Computed values

When Li2B2O3F2 in I-4 is calculated with r2SCAN meta-GGA, the atomic volume is 8.2 Å³/atom.
We ran r2SCAN+rVV10 on Bi2CuO4Br in P4/mbm and found that its atomic volume is 16.1 Å³/atom.
We ran r2SCAN+U+rVV10 on Fe3S2Br5 in Imm2 and found that its atomic volume is 30.3 Å³/atom.
We ran r2SCAN meta-GGA on LaPd2In in Fm-3m and found that its atomic volume is 21.3 Å³/atom. Measurements on LaPd2In (P63/mmc) find a volume of 21.84 Å³/atom (293 K, diffraction).